Computed values

| Compound | Symmetry | Case | Theory | Remark | Result | lab value |
|---|---|---|---|---|---|---|
| HNZr | F-43m | (1 1 0) surface plane, 5.3 Å thick film | r2SCAN meta-GGA | - | ionization energy 4.74 eV | - |
| alpha-AgGaO2 | - | bromine incorporated on the oxygen sublattice, 12.5% Br-doped | r²SCAN-L | - | calculated widest gap near the Fermi level 0.521 eV; calculated gap between filled and empty levels 0.000 eV | undoped AgGaO2 (3-layer polytype, R-3m): band gap 2.5 eV (powder, diffuse reflectance) |
| Ca2Ga2O5 | Ima2 | P substituting for Ga (6-fold site), 1 in 8 | HSE06 hybrid DFT | - | substitution energy 2.84 eV | - |
| beta-Ca3N2 | - | - | PBEsol+D3(BJ) | doubtful: it includes the strain energy of another functional's geometry | formation energy -1.02 eV per atom | Ca3N2 (Ia-3): formation enthalpy -431 kJ/mol (298 K) |